{"formula": "Sr2BeSi2O7", "sg": "No. 113", "xc": "DFT-r2SCAN", "lattice thermal conductivity along the a axis at 300 K from the Boltzmann transport equation with r2SCAN [W/m·K]": 5.03, "κ_ph(300 K) parallel to b from the Peierls–Boltzmann equation at the r²SCAN level [W/m·K]": 5.03, "κ_L along c at 300 K (r2SCAN-BTE) [W/m·K]": 4.30, "phonon mean-free-path at a normalised accumulated thermal conductivity of 0.5 at 300 K (Peierls–Boltzmann equation, r²SCAN) [nm]": 41.3, "κ_L (avg., isotopically pure, 300 K, r2SCAN-BTE) [W/m·K]": 4.82, "proportion of heat-carrying phonon scattering due to four-phonon interactions in an r2SCAN BTE calculation at 300 K [%]": 6.0}
{"formula": "MnCr2O4 (manganese chromium oxide)", "sg": "No. 227", "xc": "r2SCAN+U", "V/N [Å^3/atom]": 10.8, "lab value": "volume = 10.72 Å³/atom (diffraction)"}